| Formula | Symmetry | Functional | Volume [Å³/atom] | experimental value |
|---|---|---|---|---|
| orthorhombic LaGdPtTe₃ | Cmcm | r2SCAN meta-GGA | 29 | - |
| orthorhombic K₃Mg₄Se₄Br₃ | Pmc2₁ | r2SCANh | 30 | - |
| CdZnSiTe4 | I-4 | r2SCAN meta-GGA | 32 | - |
| trigonal BaSrFe₄O₈ | P31m | r2SCAN meta-GGA | 15 | BaSrFe4O8 (P-31m): volume = 14.88 Å³/atom (diffraction) |
| tetragonal cuprous chloride (CuCl) | I4₁/amd | r2SCAN meta-GGA | 21 | CuCl (P63mc): volume = 21.25 Å³/atom (diffraction) |
| monoclinic ThO(CN₂) | P2₁/m | r2SCAN meta-GGA | 14 | - |
| orthorhombic LiLaTe₂ | Pnma | DFT (PBE) | 31 | - |
| orthorhombic Ta₃V₂OsIr₂ | Pmm2 | r2SCAN meta-GGA | 15 | - |
| monoclinic Pd₄BiSb₁₂ | P2₁ | r2SCAN meta-GGA | 26 | - |
| α-rubidium azide | - | HSE06 hybrid DFT | 19 | - |
| tetragonal Cs₃CoO₄ | I4̄2m | r2SCAN meta-GGA | 23 | - |
| rhombohedral CoAlH₆ | R3̄ | r2SCAN meta-GGA | 7 | - |